| formula | symmetry | system | method | remark | result | measured |
|---|---|---|---|---|---|---|
| SmPd2Al2 | No. 139 | - | DFT (PBE) | - | magnetic moment 1.2 μ_B/atom | - |
| hexagonal tungsten monocarbide | - | - | DFT (PBE) | - | volume per atom 11 Å3/atom | volume = 10.38 Å³/atom (diffraction) |
| kyanite (Al2SiO5) | - | at 3 GPa | DFT (PBEsol) | - | volume per atom 9 Å3/atom | Al2SiO5 (P-1) at ambient pressure: volume = 9.17 Å³/atom (298 K, diffraction) |
| BaPd2PSb | No. 99 | +1% biaxial strain in the (001) plane | MACE-MPA-0 (machine-learned potential) | - | E_strain 0.746 meV/atom; mean in-plane normal stress in the tension-positive convention 0.521 GPa | - |
| cubic perovskite potassium metaniobate | - | - | HSE06@PBE | - | calculated electronic band gap 3.4 eV | - |
| TaWS2Se2 | - | sheet, -1.6% uniaxial strain in its plane, at right angles to a shortest lattice vector | PBE+SOC | - | calculated electronic band gap 0.0 eV | - |
| Lu4IrAuAg2 | No. 166 | -1.2% uniaxial strain along [0001] | MACE-MPA-0 (machine-learned potential) | - | volume per atom 21 Å3/atom | - |
| CuAl3 | No. 166 | +1.5% biaxial strain in the (11-20) plane | DFT (PBE) | - | volume per atom 15 Å3/atom | - |
| GaAl7P8 | R3m | +2% biaxial strain in the (11-20) plane, other dimensions held | DFT (PBEsol) | doubtful | effective mass of electrons 0.34 m0 | - |
| zinc gallium sulfide | No. 166 | - | MACE-MPA-0+D3(BJ) (machine-learned potential) | - | energy difference ΔE with respect to the I-4 phase 77.34 meV/atom | - |
| GaAlO3 | No. 148 | +1.2% uniaxial strain along [0001] | DFT-LDA | - | direction-averaged hole mass m_h (harmonic mean) 1.587 m0 | - |
| hexagonal La2O3 | P-3m1 | -1% uniaxial strain along [0001] | r2SCAN+D3(BJ) | - | effective mass of electrons 1.29 m0 | - |
| HfO2 | P42/nmc | +1% biaxial strain in the (001) plane | mBJ | - | calculated minimum direct band gap 6.219 eV | unstrained HfO2 (monoclinic, P21/c): smallest direct gap = 5.61 eV (powder, 300 K, diffuse reflectance) |
| PbSi3Ge4 | No. 156 | - | PET-MAD-S 1.6 (machine-learned potential) | without LO-TO splitting | highest phonon wavenumber at q = 0 (without LO–TO splitting) 464 cm-1 | - |
| MgMnSe2 | P-4m2 | - | PBE+U | - | magnetic moment 0.0 μ_B/atom | - |
| MoTa3Co8 | P3m1 | - | DFT-LDA | - | average DOS within approximately ±0.4 eV of the Fermi level 1.435 states/eV per atom | - |